compound  space group  system  functional  remark  result  experiment
C<sub>10</sub>H<sub>12</sub>N<sub>2</sub>  P2<sub>1</sub>/c, No. 14  -  CAM-B3LYP  -  theoretical smallest direct gap 8.024 eV  -
Zn<sub>3</sub>LiKO<sub>4</sub>  Cm, No. 8  +1.5% equibiaxial strain in (001), other strain components zero  DFT (PBEsol)  -  theoretical smallest direct gap 1.528 eV  -
LaScO3  Imma  -  hybrid DFT (HSE06)  -  theoretical smallest direct gap 5.593 eV  LaScO3 (Pnma): band gap 6.0 eV (onset of optical conductivity)
Cu<sub>3</sub>Na<sub>3</sub>As<sub>2</sub>Se<sub>2</sub>S<sub>6</sub>  P1, No. 1  -  DFT (PBEsol)  -  theoretical smallest direct gap 0.766 eV  -
In<sub>2</sub>LaNaI<sub>6</sub>  R3, No. 146  -  DFT (r2SCAN)  -  theoretical smallest direct gap 2.820 eV  -
HP2-SiS2  P21/c  -  GW (G0W0 from r²SCAN)  -  theoretical smallest direct gap 4.325 eV  -
Sn2Sb2Te3S2  Cm  -  DFT-LDA  -  theoretical smallest direct gap 0.321 eV  -
PtSrP<sub>6</sub>  C2/m, No. 12  -  WC  -  theoretical smallest direct gap 0.635 eV  -
open-framework elemental silicon (Si24)  -  uniaxially strained by +1.6% along [001], zero transverse strain  DFT (PBEsol)  -  theoretical smallest direct gap 0.521 eV  unstrained Si (Cmcm): smallest direct gap 1.51 eV (single crystal, optical absorption)
ordered In<sub>0.75</sub>Al<sub>0.25</sub>As<sub>0.5</sub>Sb<sub>0.5</sub>  P-4m2, No. 115  ε_[100] = +3.6%, uniaxial  hybrid DFT (HSE06)  -  theoretical smallest direct gap 0.385 eV  -
carbon dioxide-III  Cmce, No. 64  under an applied pressure of 6 GPa  rVV10  -  theoretical smallest direct gap 7.086 eV  -
PdFeTi<sub>2</sub>Sb<sub>2</sub>  I-42d, No. 122  under an applied pressure of 10 GPa  DD-RSH-CAM  -  theoretical smallest direct gap 1.237 eV  -
CaSn4Se5  R-3m  -  DFT (r2SCAN)  doubtful: the gap is so narrow that the bands may be crossed or inverted  theoretical smallest direct gap 0.126 eV  -
tetragonal CHN  -  -  PBEsol+D3(BJ)  -  theoretical smallest direct gap 7.289 eV  -
AlIn<sub>2</sub>N<sub>3</sub>  P3m1, No. 156  -  r²SCAN0  -  theoretical smallest direct gap 2.339 eV  -
Na<sub>2</sub>CsAs  R-3m, No. 166  -  DFT (r2SCAN)  -  theoretical smallest direct gap 0.502 eV  -
C<sub>2</sub>H<sub>6</sub>Se<sub>6</sub>  P2<sub>1</sub>/c, No. 14  -  r²SCAN+D3(BJ)  -  theoretical smallest direct gap 0.628 eV  -
Ag2Se  Cmcm  on the lattice of Ag2S  hybrid DFT (HSE06)  doubtful: it relaxed to a cell whose proportions differ from the given one's by over 8%  theoretical smallest direct gap 1.612 eV; shear modulus (Hill average) 6.51 GPa; Young's modulus (Hill average) 18.27 GPa; Poisson's ratio (Hill average) 0.403; longitudinal speed of sound in a polycrystal 2.346 km/s; transverse speed of sound in a polycrystal 0.946 km/s  unstrained Ag2Se (P212121): band gap 0.08 eV (293 K)
ZrCuNaSe<sub>3</sub>  Cmcm, No. 63  same cell size and shape as NaCuZrS<sub>3</sub>  hybrid DFT (HSE06)  -  theoretical smallest direct gap 0.761 eV  ZrCuNaSe3 (Pnma): optical gap 1.0 eV (at an unstated temperature, by diffuse reflectance, on a powder)
AgBC4PN3  R3m  -  r²SCAN+D3(BJ)  -  theoretical smallest direct gap 4.218 eV  -
BiBaLi  P6<sub>3</sub>/mmc, No. 194  -  SCAN0  -  theoretical smallest direct gap 1.952 eV  -
Cd<sub>2</sub>Au<sub>3</sub>AsO<sub>6</sub>  C2/m, No. 12  -  DFT (r2SCAN)  doubtful: the gap is so narrow that the bands may be crossed or inverted  theoretical smallest direct gap 0.167 eV  -
FeZnRbCsH<sub>6</sub>  P3m1, No. 156  -  N12-SX  -  theoretical smallest direct gap 3.931 eV  -
ordered Tl<sub>2</sub>CTe<sub>2.5</sub>Se<sub>0.5</sub>  C2, No. 5  -  hybrid DFT (HSE06)  -  theoretical smallest direct gap 1.340 eV; hole mass (harmonic mean over directions) 0.672 m_e  -
CsICl<sub>6</sub>  R-3, No. 148  -3% (0001) biaxial strain  PBEsol+D3(BJ)  -  theoretical smallest direct gap 2.046 eV  -
orthorhombic perovskite potassium metaniobate  -  -  hybrid DFT (HSE06)  -  theoretical smallest direct gap 4.547 eV  -
ordered W<sub>0.5</sub>Mo<sub>0.5</sub>O<sub>3</sub>  -  two-dimensional (2D) nanosheet  TASK  -  theoretical smallest direct gap 3.130 eV  -
zircon scandium orthovanadate  -  ε_[001] = -1.2%, uniaxial  hybrid DFT (HSE06)  -  theoretical smallest direct gap 4.292 eV; median energy of the optical transitions 8.621 eV; energy relative to the unstrained cell 1.424 meV/atom; uniaxial stress, positive in tension -3.184 GPa  unstrained ScVO4 (I41/amd): optical gap 3.49 eV (77 K, lowest band of the luminescence excitation spectrum)
HgPb<sub>2</sub>O<sub>2</sub>Cl<sub>2</sub>  C2/m, No. 12  +2.4% (010) biaxial strain  DSH  -  theoretical smallest direct gap 4.311 eV; median energy of the optical transitions 8.063 eV  -
zirconium(IV) oxide (ZrO<sub>2</sub>)  I4<sub>1</sub>/amd, No. 141  same cell size and shape as PbO<sub>2</sub>  hybrid DFT (HSE06)  -  theoretical smallest direct gap 5.288 eV  unstrained ZrO2 (monoclinic, P21/c): smallest direct gap 5.3 eV (electron energy loss spectroscopy)
ordered GaAs<sub>0.4</sub>Sb<sub>0.6</sub>  I-4m2, No. 119  -  DFT (r2SCAN)  -  theoretical smallest direct gap 0.368 eV  -
ordered YAgSe<sub>0.75</sub>S<sub>0.25</sub>Te  Pm, No. 6  sheared by +5.4% between the [001] and [010] axes  MN12-SX  -  theoretical smallest direct gap 2.271 eV  -